First-principles data

When orthorhombic HfGeO4 (space group No. 47) is calculated with mBEEF, the volume is 11.0 Å³ per atom. In the lab, HfGeO4 (I41/a) shows a volume of 10.34 Å³/atom (diffraction).

We ran DFT-PBEsol on 1T-MnSe2 (space group P-3m1) and found that its density of states within about 0.4 eV of the Fermi level is 0.567 states/eV per atom, its spin polarisation near the Fermi level is -14.40 % and its largest spin moment on one atom is 3.029 μB. When MnSe2 (pyrite, Pa-3) is measured, the ordered moment is 5 μB (for Mn).

When trigonal Al3Ga3P2Sb4 (space group No. 156) (uniaxial strain ε = -1.5% along [11-20]) is calculated with DFT-PBEsol, the lowest optical phonon at the zone centre (negative if imaginary) is 29.67 cm⁻¹.

We ran optB88-vdW on orthorhombic Hf3CN2 (space group No. 71) (lattice parameters set to Hf3BN2 values) and found that its density of states within about 0.2 eV of the Fermi level is 0.265 states/eV per atom.

When trigonal Ti2Hf2O (space group No. 164) is calculated with HSEsol, the lowest optical phonon at the zone centre (negative if imaginary) is 80.88 cm⁻¹.

We ran DFT-PBEsol on hexagonal ZnHf2N (space group No. 194) (at 3 gigapascals) (remark: without LO-TO splitting) and found that its highest zone-center phonon is 568 cm⁻¹.

When hexagonal ScCaKF6 (space group No. 174) is calculated with DFT-r2SCAN, the lowest optical phonon at the zone centre (negative if imaginary) is 81.82 cm⁻¹, the mean electronic relative permittivity is 2.460, the long-wavelength refractive index (mean over directions) is 1.569 and the birefringence (extraordinary less ordinary index) is 0.034.

We ran r²SCAN+SOC on orthorhombic CdPt3 (space group No. 65) (lattice parameters set to Pt3In values) and found that its density of states within about 0.2 eV of the Fermi level is 0.735 states/eV per atom and its mean Fermi velocity is 4.165 10⁵ m/s.

We ran OFR2 on hexagonal Bi2PtZr6 (space group No. 189) and found that its formation energy is -0.58 eV per atom.

We ran DFT-PBEsol on hexagonal NiZrP (space group No. 187) and found that its volume is 14.4 Å³ per atom.

When rhombohedral MgSiO3 (space group No. 155) is calculated with DFT (LDA), the electron effective mass is 0.40 electron masses.

We ran DFT-r2SCAN on tetragonal Pt2PdFe (space group No. 123) and found that its density of states within about 0.4 eV of the Fermi level is 0.744 states/eV per atom, its spin polarisation near the Fermi level is -38.77 %, its highest zone-centre vibration of the computed cell is 236.2 cm⁻¹, its largest spin moment on one atom is 3.574 μB and its energy of mixing from FePt3 and FePd3 in the Pm-3m structure is -12.40 meV/atom.

We ran DFT-PBEsol on hexagonal BeKP (space group No. 187) (remark: doubtful) and found that its static dielectric constant is 9.4.

We ran r²SCAN+D3(BJ) on tetragonal GeS2 (space group No. 137) and found that its density is 3.425 g/cm³, its mean distance to the nearest neighbour is 2.233 Å, its lattice constant a is 3.473 Å, its lattice constant c is 10.99 Å and its shortest distance from Ge to another atom is 2.233 Å. In the lab, GeS2 (P42/nmc) shows a = 3.469, c = 10.975 Å (powder, Rietveld refinement). In the lab, GeS2 (orthorhombic, Fdd2) shows a density of 2.94 g/cm³ (287 K).

We ran DFT-HSE06 on tetragonal In2CuAsSe2 (space group No. 119) (-3% (001) biaxial strain) and found that its theoretical band gap is 0.60 eV.

We ran DFT (LDA) on Ba4PIBr4 (space group Cm) and found that its electron effective mass is 0.45 electron masses.

When tetragonal Ga2TiMg (space group No. 123) (uniaxial strain ε = -0.8% along [001]) is calculated with DFT-HSE06 (remark: without LO-TO splitting), the highest zone-center phonon is 328 cm⁻¹.

When monoclinic W10ScY (space group No. 12) is calculated with GAM, the density of states within about 0.4 eV of the Fermi level is 0.735 states/eV per atom and the energy of mixing from ScW5 and YW5 in the Cmmm structure is 5.483 meV/atom.

We ran B3PW91 on rhombohedral Sn2CdSrO6 (space group No. 146) and found that its theoretical band gap is 3.14 eV.

We ran DFT-PBEsol on cubic Zn4SO3 (space group No. 215) (remark: doubtful) and found that its mean lattice thermal conductivity at 300 K is 19.55 W/(m K).

When A15 AuTa3 (uniaxial strain ε = +1% along [001]) is calculated with HSE12s (remark: without LO-TO splitting), the highest zone-center phonon is 252 cm⁻¹.

We ran DFT-HSE06 on TaCo2In (space group Fm-3m) (on the lattice of TaRu2In) and found that its theoretical band gap is 0.00 eV.

When orthorhombic ordered In0.6Al0.4P0.6As0.4 (space group No. 44) (ε_biax = +2% in the (001) plane, all other strains zero) is calculated with DFT-PBEsol, the lowest optical phonon at the zone centre (negative if imaginary) is 47.46 cm⁻¹.

When Y2ZnAl3 (space group P3m1) is calculated with DFT-r2SCAN, the density is 4.312 g/cm³, the mean distance to the nearest neighbour is 2.762 Å, the lattice constant a is 4.504 Å, the lattice constant c is 7.106 Å and the mean distance from the Al site to its 3 nearest neighbours is 2.615 Å.

We ran DFT (LDA) on TlAl3P4 (space group P3m1) and found that its formation energy is -0.39 eV per atom.

When tetragonal CdLaAsO (space group No. 129) is calculated with DFT-PBEsol, the elastic constant C13 is 43.90 GPa, the elastic constant C33 is 85.61 GPa, the elastic constant C44 is 32.54 GPa, the Poisson's ratio (Hill average) is 0.266, the longitudinal speed of sound in a polycrystal is 4.145 km/s and the transverse speed of sound in a polycrystal is 2.339 km/s.

When hexagonal ordered ZnW0.5Mo0.5N2 (space group No. 187) is calculated with r²SCAN-L, the hole mass (harmonic mean over directions) is 0.779 m_e.

We ran DFT-r2SCAN on rhombohedral CuIr2Ba (space group No. 160) (-2.4% (0001) biaxial strain) and found that its lowest optical phonon at the zone centre (negative if imaginary) is 55.04 cm⁻¹.

We ran DFT-r2SCAN on trigonal TlLiS (space group No. 156) and found that its density is 5.466 g/cm³, its mean distance to the nearest neighbour is 2.570 Å, its lattice constant a is 3.974 Å, its lattice constant c is 5.407 Å and its mean distance from the Li site to its 3 nearest neighbours is 2.390 Å.

We ran evGW0@r²SCAN on KB2NbO6 (space group R-3) and found that its theoretical band gap is 5.23 eV.

When BaMnGe (space group P4/nmm) (-2% biaxial strain in the (100) plane) is calculated with DFT-r2SCAN, the magnetic moment is 1.35 μB per atom.

When monoclinic MgNaRbO2 (space group No. 15) is calculated with DFT-r2SCAN (remark: without LO-TO splitting), the highest zone-center phonon is 572 cm⁻¹.